{"formula": "RbBe2PS", "sg": "I4mm", "xc": "derived from G0W0 with the Bethe-Salpeter equation (from r²SCAN)", "calculated abs(E_g,opt − 3.1 eV) [eV]": 0.06}
{"formula": "CaH₂Pd₂", "sg": "P-3m1, no. 164", "xc": "r2SCAN", "V/N [A^3/atom]": 12.5}
{"formula": "HNiRbSe₂", "sg": "Fmm2, no. 42", "xc": "HSE06", "calculated bandgap energy [eV]": 1.42}
{"formula": "As₂KO₈Sb", "sg": "R-3, no. 148", "xc": "r2SCAN", "V/N [A^3/atom]": 15.3}
{"formula": "LiN₂P", "sg": "I-42d, no. 122", "xc": "r2SCAN", "shear modulus [GPa]": 107, "Young's modulus [GPa]": 258}
{"formula": "Co₃Hf₃SbTe₃", "sg": "R3m, no. 160", "xc": "r²SCAN+rVV10", "ΔH_f [eV atom⁻¹]": -0.56}
{"formula": "β-CoCsO₂", "xc": "r²SCAN+rVV10", "magnetic moment per atom [μB/atom]": 0.00}
{"formula": "Cl₅H₃NSb", "sg": "P1, no. 1", "xc": "r²SCAN+D4", "calculated bandgap energy [eV]": 3.73}
{"formula": "PbAl2O4", "sg": "P1", "xc": "PBE", "ΔH_f [eV atom⁻¹]": -2.43}
{"formula": "CrK₂O₄Rb", "sg": "I-42m, no. 121", "xc": "r²SCAN+U", "V/N [A^3/atom]": 18.8}
{"formula": "CoNi2", "sg": "Immm", "xc": "r2SCAN", "largest local moment [μ_B]": 2.03, "μ_0M_s [T]": 1.20, "unsigned degree of spin polarisation at E_F [%]": 64, "energy of the lowest non-ferromagnetic order relative to the ferromagnetic state [meV per magnetic atom]": 92}
{"formula": "LiNbO3-type FeScO3", "sg": "R3c", "expt.": "ordered moment = 3.71 μB (for Fe, 5 K, neutron powder diffraction)", "xc": "PBE", "largest local moment [μ_B]": 3.47, "μ_0M_s [T]": 0.00, "energy of the lowest non-ferromagnetic order relative to the ferromagnetic state [meV per magnetic atom]": -346}